Calculated properties

When WNbS2Te2 (space group P3m1) (uniaxial strain ε = +1% along [1-100]) is calculated with GGA-PBE, the calculated bandgap is 0.00 eV.
We ran mBJ on ordered Na0.5Li0.5C (space group C2/c) and found that its calculated bandgap is 4.95 eV.
We ran r²SCAN on W2NbTaS8 (space group Pm) and found that its calculated bandgap is 0.00 eV.
When double perovskite barium yttrium niobate (ε_biax = -1.5% in the (110) plane) is calculated with GGA-PBE, the calculated bandgap is 2.98 eV. As measured, unstrained Ba2YNbO6 (Fm-3m) has a band gap of 3.8 eV (powder, diffuse reflectance).